Experiment gives Bi2O3 (P-421c) at ambient pressure a volume of 16.88 Å³/atom (diffraction). Calculations on trigonal Bi2O3 (bismuth oxide) (P-3m1, trigonal) (pressure: 1.5 GPa) with PBE yield a volume of 15.6 Å³/atom.

In experiments on Pt (Fm-3m), the volume is 15.08 Å³/atom (diffraction). With PBEsol, we obtain for Pt (platinum) a volume of 15.1 Å³/atom.

In experiments on TiCl4 (P21/c), the volume is 29.62 Å³/atom (150 K, diffraction). With LDA, we obtain for monoclinic TiCl4 (titanium tetrachloride) (P2/c, monoclinic) a volume of 22.3 Å³/atom.

With PBE, we obtain for trigonal SnNiN2 (P3m1, trigonal) a volume of 13.1 Å³/atom.

Calculations on orthorhombic SnBa2 (Pnma, orthorhombic) (+3% strain applied along the [001] axis) with MACE-MPA-0 (machine-learned potential) yield a volume of 43.8 Å³/atom.

Calculations on rhombohedral AuNi3 (R-3m, rhombohedral) with EAM (force field) yield a volume of 12.7 Å³/atom.

Calculations on orthorhombic CrCs2OF4 (Cmcm, orthorhombic) with PBE+U yield a volume of 21.7 Å³/atom.

Experiment gives Cu (Fm-3m) a volume of 11.81 Å³/atom (diffraction). Calculations on Cu (Im-3m) with LDA yield a volume of 11.0 Å³/atom.

Calculations on rhombohedral Li7AgO4 (R-3m, rhombohedral) with MACE-MPA-0 (machine-learned potential) yield a volume of 13.5 Å³/atom.

Calculations on trigonal ordered Si0.5Sn0.5 (P3m1, trigonal) (biaxially strained by -1.5% in the (0001) plane) with SevenNet-l3i5 (machine-learned potential) yield a volume of 27.5 Å³/atom.

With Stillinger-Weber (force field), we obtain for trigonal ordered Cd0.125Zn0.875S0.75Te0.25 (P3m1, trigonal) (biaxially strained by +1% in the (11-20) plane) a volume of 23.0 Å³/atom.

When Sn (I41/amd) is measured, the volume is 27.06 Å³/atom (298 K, diffraction). Calculations on cubic Sn (tin) (Pm-3m, cubic) with PBEsol yield a volume of 27.7 Å³/atom.

In experiments on MoP (P-6m2), the volume is 14.35 Å³/atom (diffraction). With LDA, we obtain for MoP (P-6m2) a volume of 14.0 Å³/atom.

Calculations on hexagonal Co3HfP2 (P6/mmm, hexagonal) with PBE yield a volume of 12.3 Å³/atom.

Calculations on monoclinic Ni3CoFe3 (Cm, monoclinic) with PET-OMat-S (machine-learned potential) yield a volume of 11.2 Å³/atom.

Calculations on monoclinic ordered W0.5Mo0.5O3 (Pm, monoclinic) with rVV10 yield a volume of 12.8 Å³/atom.